Calculated properties

With r2SCAN, we obtain for CsTe2Se6 (R-3m) an a of 9.587 angstrom, a unit cell dimension c of 24.29 angstrom, a crystallographic density D_x of 4.441 g/cm³ and a mean nearest-neighbour distance of 2.728 angstrom. Calculations on Ge2Sb2Te5 (Cm) ((001) plane strained biaxially by -2%) with PBE yield an a of 13.40 angstrom, a lattice parameter b of 5.995 angstrom, a unit cell dimension c of 9.550 angstrom, a crystallographic density D_x of 6.077 g/cm³, a mean nearest-neighbour distance of 2.853 angstrom and a d_min(Sb–first shell) of 2.881 angstrom. As measured, unstrained Ge2Sb2Te5 (phase not stated) has a density of 6.15 g/cm³ (approximate). With PBEsol, we obtain for GeSi3O8 (C2/m) ((100) plane strained biaxially by -1%) an a of 8.572 angstrom, a lattice parameter b of 5.419 angstrom, a unit cell dimension c of 4.213 angstrom, a crystallographic density D_x of 4.835 g/cm³, a mean nearest-neighbour distance of 1.770 angstrom and a d_min(O–first shell) of 1.755 angstrom. Calculations on AlB3N4 (R3m) (pressurized to 4.5 GPa) with PBE yield an a of 2.697 angstrom, a unit cell dimension c of 26.62 angstrom, a crystallographic density D_x of 3.429 g/cm³, a mean nearest-neighbour distance of 1.577 angstrom, a d_min(B–first shell) of 1.523 angstrom and a maximum first-shell B–neighbour separation r_max of 1.645 angstrom. Calculations on RuAl2 (I4/mmm) with PBE yield an a of 3.154 angstrom, a unit cell dimension c of 8.479 angstrom, a crystallographic density D_x of 6.106 g/cm³ and a mean nearest-neighbour distance of 2.608 angstrom. Experiment gives RuAl2 (Fddd) a density of 6.206 g/cm³ (X-ray). With PBEsol, we obtain for Zn2SSe (P-4m2) ((001) plane strained biaxially by -1.6%) an a of 3.826 angstrom, a unit cell dimension c of 5.602 angstrom, a crystallographic density D_x of 4.897 g/cm³, a mean nearest-neighbour distance of 2.349 angstrom, a d_min(Se–first shell) of 2.416 angstrom and a maximum first-shell Se–neighbour separation r_max of 2.416 angstrom. Calculations on EuFe9Ga2 (I41/amd) with PBE+U yield an a of 10.23 angstrom and a unit cell dimension c of 6.450 angstrom. With PBE, we obtain for Pb3HfSn2O9 (P4/mmm) (pressurized to 10 GPa) an a of 4.065 angstrom, a unit cell dimension c of 12.12 angstrom, a crystallographic density D_x of 9.795 g/cm³ and a mean nearest-neighbour distance of 2.190 angstrom. Calculations on Ag4CuAl5 (P-6m2) (pressurized to 3 GPa) with PBEsol yield an a of 2.875 angstrom, a unit cell dimension c of 21.37 angstrom, a crystallographic density D_x of 6.840 g/cm³, a mean nearest-neighbour distance of 2.685 angstrom, a d_min(Cu–first shell) of 2.536 angstrom and a maximum first-shell Cu–neighbour separation r_max of 2.536 angstrom. With r2SCAN, we obtain for W6RhPt (P4/mmm) an a of 3.960 angstrom, a unit cell dimension c of 7.929 angstrom, a crystallographic density D_x of 18.71 g/cm³, a mean nearest-neighbour distance of 2.795 angstrom, a d_min(W–first shell) of 2.793 angstrom and a maximum first-shell W–neighbour separation r_max of 2.811 angstrom. With PBEsol, we obtain for Cr3WMo2N6 (Cm) (-2% uniaxial strain along [010]) an a of 11.85 angstrom, a lattice parameter b of 2.708 angstrom, a unit cell dimension c of 7.270 angstrom, a crystallographic density D_x of 9.627 g/cm³, a mean nearest-neighbour distance of 2.036 angstrom and a d_min(Mo–first shell) of 2.040 angstrom. With PBE, we obtain for In4Te2SeS (Pm) an a of 5.072 angstrom, a lattice parameter b of 4.289 angstrom, a unit cell dimension c of 11.26 angstrom, a crystallographic density D_x of 5.595 g/cm³, a mean nearest-neighbour distance of 2.728 angstrom and a conventional unit cell angle β of 90.81 degrees. Calculations on Sn4ZnSe5 (I4/mmm) (at 1.5 GPa) with PBEsol yield an a of 4.128 angstrom, a unit cell dimension c of 28.67 angstrom, a crystallographic density D_x of 6.356 g/cm³, a mean nearest-neighbour distance of 2.735 angstrom, a d_min(Se–first shell) of 2.550 angstrom and a maximum first-shell Se–neighbour separation r_max of 3.017 angstrom. Calculations on TiSiC2 (P3m1) (+4.5% uniaxial strain along [1-100]) with r2SCAN yield an a of 3.292 angstrom, a unit cell dimension c of 10.50 angstrom, a crystallographic density D_x of 3.463 g/cm³, a mean nearest-neighbour distance of 1.942 angstrom, a d_min(Si–first shell) of 1.888 angstrom and a maximum first-shell Si–neighbour separation r_max of 2.004 angstrom. With r2SCAN, we obtain for Sr2HgB2O6 (R-3m) ((0001) plane strained biaxially by -1%) an a of 5.214 angstrom, a unit cell dimension c of 18.23 angstrom, a crystallographic density D_x of 5.727 g/cm³, a mean nearest-neighbour distance of 1.702 angstrom, a d_min(B–first shell) of 1.380 angstrom and a maximum first-shell B–neighbour separation r_max of 1.380 angstrom. With LDA, we obtain for MgZn2O3 (Cm) an a of 11.63 angstrom, a lattice parameter b of 3.218 angstrom, a unit cell dimension c of 7.555 angstrom, a crystallographic density D_x of 4.928 g/cm³, a mean nearest-neighbour distance of 1.944 angstrom and a conventional unit cell angle β of 104.4 degrees. With r2SCAN, we obtain for Ti5Ga4 (P63/mcm) (uniaxial strain ε = +1% along [0001]) an a of 7.811 angstrom, a unit cell dimension c of 5.453 angstrom, a crystallographic density D_x of 5.973 g/cm³, a mean nearest-neighbour distance of 2.642 angstrom, a d_min(Ga–first shell) of 2.606 angstrom and a maximum first-shell Ga–neighbour separation r_max of 2.824 angstrom. Experimentally, unstrained Ti5Ga4 (Ti5Ga4 type, P63/mcm) has a = 7.861, c = 5.452 Å. Calculations on BaZrO2Cl2 (P4mm) with PBEsol yield an a of 3.792 angstrom, a unit cell dimension c of 7.797 angstrom, a crystallographic density D_x of 4.908 g/cm³, a mean nearest-neighbour distance of 2.490 angstrom, a d_min(Zr–first shell) of 2.067 angstrom and a maximum first-shell Zr–neighbour separation r_max of 2.067 angstrom. Calculations on ZrHfO4 (P-4m2) (+2.4% uniaxial strain along [110]) with PBE yield an a of 3.638 angstrom, a unit cell dimension c of 5.241 angstrom, a crystallographic density D_x of 7.991 g/cm³, a mean nearest-neighbour distance of 2.079 angstrom, a d_min(Zr–first shell) of 2.084 angstrom and a maximum first-shell Zr–neighbour separation r_max of 2.084 angstrom. With PBE, we obtain for Mn2NiAuSb2 (R3m) (+1% biaxial strain in the (0001) plane) an a of 4.397 angstrom, a unit cell dimension c of 21.46 angstrom, a crystallographic density D_x of 8.443 g/cm³, a mean nearest-neighbour distance of 2.600 angstrom, a d_min(Au–first shell) of 2.731 angstrom and a maximum first-shell Au–neighbour separation r_max of 2.831 angstrom. With PBEsol, we obtain for M'-type DyTaO4 (uniaxial strain ε = -1% along [010]) (remark: not the ground state) an a of 5.133 angstrom, a lattice parameter b of 5.380 angstrom, a unit cell dimension c of 5.314 angstrom, a crystallographic density D_x of 9.292 g/cm³, a mean nearest-neighbour distance of 1.982 angstrom and a d_min(Ta–first shell) of 1.878 angstrom. Experimentally, DyTaO4 (P2/c) has a = 5.129 Å (300 K, synchrotron powder XRD, on the paper's own axes). Calculations on Ag2CuSn (P21/m) ((001) plane strained biaxially by +2%) with PBEsol yield an a of 4.976 angstrom, a lattice parameter b of 4.661 angstrom, a unit cell dimension c of 5.842 angstrom, a crystallographic density D_x of 9.757 g/cm³, a mean nearest-neighbour distance of 2.764 angstrom and a d_min(Ag–first shell) of 2.730 angstrom. With PBE+U, we obtain for Ni2VTeO6 (R3) an a of 5.235 angstrom and a unit cell dimension c of 14.08 angstrom. With PBEsol, we obtain for WCo2Ni2Si7 (R3m) ((0001) plane strained biaxially by +0.5%) an a of 3.792 angstrom, a unit cell dimension c of 38.10 angstrom, a crystallographic density D_x of 6.463 g/cm³, a mean nearest-neighbour distance of 2.315 angstrom, a d_min(W–first shell) of 2.338 angstrom and a maximum first-shell W–neighbour separation r_max of 2.736 angstrom.